First-principles data

[DFT (r2SCAN)] B2 Co1 Mo2 (space group Immm): V/N = 10.1 Å³/atom
[PET-MAD, harmonic (on a structure that the potential relaxed and DFT didn't)] K2 S5 Zr2 (space group C2/m): lowest zone-center optical phonon frequency (MLIP, imaginary shown as negative) = 45 1/cm, highest zone-centre mode wavenumber from an ML force field neglecting LO/TO splitting = 378 1/cm, MLIP-predicted frequency of the softest cell-doubling mode (negative for an unstable mode) = 16 1/cm, imaginary soft-mode frequency from an ML potential (most negative value, 0 if none) = 0 1/cm, maximum phonon frequency (machine-learning potential) = 383 1/cm, average vibrational frequency calculated with a machine-learned force field = 188 1/cm
[r2SCANh] Sr2InTaO6 (space group I4/m): V/N = 13.3 Å³/atom; vs observed: volume = 13.68 Å³/atom (diffraction)
[DFT (r2SCAN)] Ba2 Cu3 La1 O6 (space group P4/mmm): V/N = 15.2 Å³/atom
[DFT (PBE)] Cu2 I1 La2 (space group P63/mmc): net spin moment = 0.00 μ_B/atom
[DFT (PBE)] Mg2In2Te5 (space group P21): calculated smallest direct gap = 1.25 eV
[r2SCAN+D4] HSBr (space group P21): mass per unit volume = 3.01 g/cc, energy above the convex hull of competing phases = 132 meV per atom
[DFT (PBEsol)] Cu1 Li1 Mg1 S2 (space group P3m1): E_form = -1.03 eV per atom
[r2SCAN+rVV10] Sb1 Se2 Te1 Tl3 (space group P21): net spin moment = 0.00 μ_B/atom
[r2SCAN+rVV10] K2 Ni3 Se4 Zn1 (space group C2): V/N = 20.9 Å³/atom
[DFT (PBE)] Cu4 Si4 Y1 Zr2 (space group Immm): mass per unit volume = 6.14 g/cc, E_coh per atom = 5.06 eV per atom, N(E_F) = 0.46 per eV per atom
[r2SCAN+U] Ba2 Cr1 O6 Ru1 (space group P63mc): mass per unit volume = 6.50 g/cc, energy above the convex hull of competing phases = -40 meV per atom
[PBE, from the elastic constants] Au2 Li1 Na1 P2 (space group P-3m1): polycrystalline longitudinal sound velocity = 3.21 km s⁻¹, polycrystalline transverse sound velocity = 1.50 km s⁻¹, θ_D from the elastic constants C_ij = 170 K
[DFT (r2SCAN)] Sc2Ga3 (space group Fdd2): net spin moment = 0.00 μ_B/atom
[DFT (r2SCAN)] Be2 H7 La1 (space group Pc): E_form = -0.32 eV per atom
[vdW-DF3-opt2] I4 La1 Th1 (space group Pmma) (remark: the magnetic order is undecided): largest atom-resolved magnetic moment = 0.16 μB, μ_0M = 0.03 T, absolute value of the spin polarization at E_F = 35 %, E(lowest non-FM order) − E(FM) = 14 meV per magnetic atom